Simulation summary

Within r2SCAN meta-GGA, HfSiC2 (R3m) is found to have a volume of 13.1 Å³ per atom.
Within DFT (PBE), GaInO3 (0001) (R-3) (9.5 Å thick layer) is found to have a mean distance to the nearest neighbour of 2.010 Å, a distance between the film's outermost nuclei of 7.351 Å and a shortest distance between two atoms of 1.931 Å.
Within rSCAN, Cd replacing Ga (next to 4 N) in Ga4N2PAs (P3m1) (6.25% Cd substitution) (remark: doubtful) is found to have a density of states within about 0.4 eV of the Fermi level of 0.070 states/eV per atom.
Within DFT (PBE), FeNi (R-3m) is found to have a density of states within about 0.2 eV of the Fermi level of 0.891 states/eV per atom, a mean Fermi velocity of 3.499 10⁵ m/s, a spin polarisation near the Fermi level of -50.04 % and a largest spin moment on one atom of 2.417 μB. As measured, Fe0.5Ni0.5 (alloy, Fm-3m) has an ordered moment of 2.54 μB (single crystal, for Fe, 300 K, disordered, neutron scattering).
Within HSE06 hybrid DFT, Al6GaYIn4N12 (P1) is found to have a calculated band gap of 2.81 eV.
The (100) surface of NbTiO4 (I-4m2) (5.9 Å film) was studied in DFT (PBE), where its surface energy equals 0.65 J/m².
orthorhombic dicobalt phosphide was studied in PET-OMat-S (machine-learned potential), where its volume equals 10.7 Å³ per atom. In experiments on it, the volume is 10.92 Å³/atom (diffraction).
HfNF (100) (Pmn21) (8.3 Å thick layer) was studied in HSEsol, where its electron affinity equals 2.09 eV.
A neutral vacancy on the Al sublattice (site 6 of 6) in ordered TiTa0.5Nb0.5Al6 (Pmmm) (periodic cell with 32 atoms) was studied in DFT (PBEsol), where its density of states within about 0.4 eV of the Fermi level equals 0.461 states/eV per atom.
Within PET-MAD-S 1.6 (machine-learned potential), Cu2LaGe2 (100) (I4/mmm) (6.3 Å thick layer) is found to have a surface energy of 1.38 J/m².
Within DFT-LDA, rock salt titanium carbide (001) (10.7 Å thick layer) is found to have a density of states within about 0.2 eV of the Fermi level of 0.167 states/eV per atom.
Within MACE-MPA-0 (machine-learned potential), IrTiO4 (Cmmm) is found to have a bulk modulus of 207 GPa.
Within DFT (PBEsol), the (001) surface of rutile HfO2 (P42/mnm) (8.1 Å film) is found to have an electron affinity of 2.08 eV. Experimentally, HfO2 (phase not stated) has an electron affinity of 2.7 eV.
The (110) surface of RuCoAl2 (P4/mmm) (6.2 Å film) was studied in DFT (PBEsol), where its surface energy equals 2.48 J/m².
Within rSCAN, a (11-20) film of InGaN2 (about 8 Å thick (on the ordered crystal's own axes), with Sc for the outermost In) is found to have an ionization potential of 4.56 eV.
Al substituting for Ge (site 3 of 3) in Ni4SiGe3 (Pm) (8.33% Al) was studied in r2SCAN+SOC, where its density of states within about 0.4 eV of the Fermi level equals 0.296 states/eV per atom.
Within r2SCAN meta-GGA, stishovite (silica) (P42/mnm) is found to have a calculated smallest direct gap of 6.767 eV. As measured, it has an optical gap of 8.75 eV (single crystal, 290 K, optical absorption threshold).
Within AM05, C substituting for N (site 3 of 4) in YScGa4N6 (Cm) (16.7% C) (remark: doubtful) is found to have a calculated widest gap near the Fermi level of 1.939 eV.
Within rev-vdW-DF2, ordered Sn0.5Ge0.5S0.5Se0.5 (Pmc21) is found to have a hole mass (harmonic mean over directions) of 0.358 m_e.
Within DFT-LDA, Au replacing Ir (next to 2 Ir, 2 Ni and 6 Si) in NiPtIr2Si4 (Pm) (1/8 substitution) is found to have a density of states within about 0.4 eV of the Fermi level of 0.244 states/eV per atom.
Within DFT (PBEsol), neutral interstitial Cu in anti-La2O3-type Mg3Sb2 (Mg-rich chemical potentials, 45 atoms per supercell, biaxial ε_∥ = -1.5% in (0001)) is found to have a defect formation energy of 0.77 eV.
Within DFT (PBE), a (111) film of Nb (about 10 Å thick, with W for the outermost Nb) is found to have a mean distance to the nearest neighbour of 2.685 Å, a height between the outermost atoms of 8.671 Å and a distance from a replaced site to the nearest atom of the rest of the film of 2.482 Å.
Within RPBE, LaO (Fm-3m) is found to have a density of states within about 0.2 eV of the Fermi level of 0.486 states/eV per atom and a mean Fermi velocity of 7.205 10⁵ m/s.
YLa (11-20) (P-6m2) (10.7 Å thick layer) was studied in DFT-LDA, where its surface energy equals 1.03 J/m².
Within PET-MAD-S 1.6 (machine-learned potential), delta-hafnium nitride (001) (6.7 Å thick layer) is found to have a surface energy of 1.45 J/m².
zinc silicon nitride (R3m) was studied in vdW-DF-cx (remark: doubtful: it includes the strain energy of another functional's geometry), where its energy of formation equals -0.76 eV per atom.
ordered Ta0.5Nb0.5P2 (Cm) was studied in PET-OMat-S (machine-learned potential) (remark: without LO-TO splitting), where its top optical phonon equals 388 cm⁻¹.
The (001) surface of scheelite SrWO4 (I41/a) (11.8 Å film) was studied in HSE06@PBE, where its calculated smallest direct gap equals 6.254 eV.
Within DFT (PBE), ordered Sc0.25In0.25Al0.5N (R-3m) is found to have a static permittivity of 31.8.
Within PET-OMat-S (machine-learned potential), diamond-cubic germanium is found to have a volume of 24.0 Å³ per atom. When Ge (Fd-3m) is measured, the volume is 22.63 Å³/atom (diffraction).
ordered Si1.5Ge0.5CO2 (C2) was studied in PBE+D3(BJ), where its energy of formation equals -1.38 eV per atom.
3C-gallium phosphide (110) (7.7 Å thick layer) was studied in DFT (PBEsol), where its calculated smallest direct gap equals 1.711 eV. Experimentally, bulk GaP (F-43m) has a smallest direct gap of 2.74 eV (gap at the Γ point).